Task: estimate the r2SCAN+rVV10 result for magnesium metagermanate [P4mm] (remark: doubtful).
Answer: hole mass (harmonic mean over directions) 1.157 m_e

Q: What does DFT-LDA give for Ti4Mo3 intermetallic [Cm] (at 5 gigapascals)?
A: The theoretical band gap is 0.00 eV.

Task: estimate the HSE12s result for ordered GaTe0.5Se0.5 [P-3m1] (at 8 gigapascals).
Answer: theoretical band gap 0.65 eV
In experiments on GaTe0.5Se0.5 (alloy, monoclinic, C2/m), the band gap is 1.8 eV (nanostructure, photoluminescence).

Q: What does HSE give for cobalt phosphosulphide [Pmn2_1]?
A: The theoretical smallest direct gap is 1.848 eV, the median energy of the optical transitions is 4.836 eV and the energy relative to the Pca21 structure is 5.23 meV/atom.

Q: What does PET-OMat-S (machine-learned potential) give for titanium niobium antimonide (TiNbSb) [I4/mmm]?
A: The volume is 19.8 Å³ per atom.

Task: estimate the MACE-MPA-0 (machine-learned potential) result for Zr3Mo3Ge2Si [P-62m].
Answer: volume 17.2 Å³ per atom

Q: What does GGA-PBEsol give for silver mercury tin telluride (Ag2HgSnTe4) [Amm2]?
A: The density of states within about 0.4 eV of the Fermi level is 0.331 states/eV per atom and the energy relative to the I-42m order is 32.46 meV/atom.

Q: What does HSE give for Cu4Hg2SiGeS4Se4 [P1]?
A: The volume is 21.4 Å³ per atom.

Task: estimate the GLLB-SC result for beryllium gallium telluride (BeGa2Te4) [I-4] ((001) biaxial strain, ε = +1%).
Answer: mean electron effective mass 0.48 electron masses

Q: What does PBEsol+D3(BJ) give for C28H24N2O4S4 [P-1]?
A: The mean electron effective mass is 2.34 electron masses.

Task: estimate the DFT-LDA result for C20Cl14N4 [P-1] (at 3 gigapascals).
Answer: mean electron effective mass 1.30 electron masses

Q: What does GGA-PBEsol give for InGa3Sb3As7 [R3m]?
A: The formation energy is 0.01 eV per atom.

Task: estimate the MS-PBEl result for Ti3Zn intermetallic [I4/mmm] (remark: doubtful: it includes the strain energy of another functional's geometry).
Answer: formation energy -0.11 eV per atom

Q: What does GGA-PBEsol give for Mg4Au3In [R-3m]?
A: The formation energy is -0.47 eV per atom.

Task: estimate the rev-vdW-DF2 result for HgSbAs [P3m1] (remark: doubtful).
Answer: mean Fermi velocity 8.355 10⁵ m/s

Q: What does r²SCAN give for indium(II) sulfide [Pnnm] (shear strain of +1.12% between the [010] and [100] directions)?
A: The mean distance to the nearest neighbour is 2.525 Å, the shortest distance from S to its first shell of neighbours is 2.523 Å and the longest distance from S to its first shell of neighbours is 2.561 Å.